First-principles data

| formula | symmetry | case | theory | remark | result | experiment |
|---|---|---|---|---|---|---|
| zinc-blende SnC | F-43m | (110) surface, 5.3 Å film, hydrogen-capped | HSE06@PBE | - | calculated band gap 3.06 eV | - |
| Ag₃Au(0001) surface | P6₃/mmc, no. 194 | 7.2 Å slab | GGA-PBE | - | specific surface energy 0.74 J m-2 | - |
| YSc2In2N5 | Immm | (010) surface, 4.7 Å film | GGA-PBE | doubtful: it includes the strain energy of another functional's geometry | specific surface energy 0.78 J m-2 | - |
| chalcopyrite ZnSiAs₂ | - | antimony dopant on a silicon site, site fraction 1/8 | r²SCAN | - | unit-cell parameter a 5.647 Å; c-axis lattice parameter 11.07 Å; average nearest-neighbor distance at the 4-coordinate dopant site 2.670 Å; lattice volume change on a per-atom basis 2.803 % | - |
| ZrTi3Co4Sb4 | P-43m | - | r²SCAN | - | mass per unit volume 7.697 g/cm^3; average nearest-neighbour interatomic distance 2.547 Å; unit-cell parameter a 5.912 Å; average distance between Ti and its 4 nearest neighbours 2.548 Å; average distance between Zr and its 4 nearest neighbours 2.597 Å | - |
| Hg₄SeTe₂S | Pm, no. 6 | - | PET-OMat-S (machine-learned potential) | - | volume per atom 32.7 Å³ per atom | - |
| OsCaSrH₆ | F4̄3m, no. 216 | - | r²SCAN | - | unit-cell parameter a 7.435 Å | - |
| L21 SnCo₂V(110) surface | - | 4.2 Å slab | LDA | doubtful: it includes the strain energy of another functional's geometry | specific surface energy 1.65 J m-2 | - |
| Ta₂Zr₃C₅ | R3̄m, no. 166 | nitrogen dopant on a carbon site (site 3 of 3), 5% N substitution | GGA-PBE | - | density of states N(E) averaged over approximately E_F ± 0.4 eV 0.273 states/eV per atom | - |
| PtK₂C₂ | P3̄m1, no. 164 | - | r²SCAN | - | unit-cell parameter a 5.121 Å; c-axis lattice parameter 5.216 Å | a = 5.094, c = 5.227 Å (4 K, neutron powder diffraction) |
| SnGeSTe | R3m, no. 160 | - | LDA | - | calculated maximum gap around the Fermi energy 0.391 eV; calculated gap between the highest occupied and lowest unoccupied levels 0.391 eV | - |
| Ti2ZnSi | Pmmm | (110) surface, 4.5 Å film | GGA-PBE | doubtful: it includes the strain energy of another functional's geometry | specific surface energy 1.53 J m-2 | - |
| orthorhombic FeSe₂(010) surface | - | 14.5 Å slab | HSEsol | doubtful | electron affinity 4.64 eV | - |
| MgCdSSe(112̄0) surface | R3m, no. 160 | 8.4 Å slab | HSE06@PBE | - | calculated minimum direct band gap 3.030 eV | - |
| NaCaHSiO4 | P21 | Li substituting for Na, 1 in 4 | GGA-PBE | doubtful: it includes the strain energy of another functional's geometry | ΔE_sub -0.16 eV | - |
| Ta₆C₂N(112̄0) surface | P312, no. 149 | 10.8 Å slab | PET-MAD-S 1.6 (machine-learned potential) | - | specific surface energy 3.71 J m-2 | - |
| Ga6N5P | P3m1 | - | revTPSS | - | density of states N(E) averaged over approximately E_F ± 0.4 eV 0.048 states/eV per atom | - |
| CuLuNI(112̄0) surface | P3m1, no. 156 | 3.7 Å slab | PBE+D3(BJ) | - | electron affinity 2.10 eV | - |
| ZnAgMg₂ | Fm3̄m, no. 225 | neutral magnesium-on-silver antisite defect, calculated in a cell of 32 atoms | GGA-PBE | - | average nearest-neighbor outward relaxation at the defect site 0.091 Å; greatest distance moved by any host atom 0.091 Å | - |
| Ga₄PAs₃ | Amm2, no. 38 | - | HSEsol | - | calculated band gap 1.62 eV | Ga4PAs3 (alloy, F-43m): band gap 1.72 eV (film, photoluminescence) |
| VMnO₄(100) surface | Cmmm, no. 65 | 12.6 Å slab | rev-vdW-DF2 | - | net magnetization 0.54 Bohr magnetons per atom | - |
| TiHfO₄ | I4̄m2, no. 119 | indium dopant on a hafnium site, site fraction 1/5 | GGA-PBE | doubtful: it includes the strain energy of another functional's geometry | ΔE_sub 8.17 eV | - |
| Ga₂Y | P6/mmm, no. 191 | neutral yttrium vacancy defect, calculated in a cell of 24 atoms | LDA | - | density of states N(E) averaged over approximately E_F ± 0.4 eV 0.485 states/eV per atom | - |
| Sc₂AgNaTe₄ | P4/mmm, no. 123 | - | r²SCAN | - | volume per atom 26.7 Å³ per atom | - |
| Zn₂Cd₂SiGeS₈ | C2/m, no. 12 | antimony dopant on a germanium site, site fraction 1/4 | GGA-PBE | - | ΔE_sub 0.17 eV | - |
| InNi₂ZrMg | Cmmm, no. 65 | - | PET-OMat-S (machine-learned potential) | - | volume per atom 17.0 Å³ per atom | - |
| W₂Ta(001) surface | Fmmm, no. 69 | 6.8 Å slab | GGA-PBEsol | - | specific surface energy 3.62 J m-2 | - |
| willemite-II Si₃N₄ | I4̄3d, no. 220 | neutral interstitial hydrogen, 28-site supercell, μ_Si at the Si-rich limit | LDA | doubtful: it includes the strain energy of another functional's geometry | defect formation enthalpy ΔH_f 2.59 eV | - |
| Mo₃NbN₄ | P6̄m2, no. 187 | neutral molybdenum vacancy defect (site 2 of 2), 32-atom supercell, elemental reference states | PET-OMat-S (machine-learned potential) | - | defect formation enthalpy ΔH_f 0.71 eV | - |
| Cu2InAl3 | Fmm2 | - | GGA-PBEsol | - | volume per atom 15.7 Å³ per atom | - |
| TiHf₃S₈ | P2/m, no. 10 | two-dimensional structure, 2 ML | HSE06 | - | calculated minimum direct band gap 1.579 eV | - |
| MnZnOS | P3m1 | (11-20) surface, 7.3 Å film | LDA+U | - | largest on-site spin moment 4.552 μ_B | - |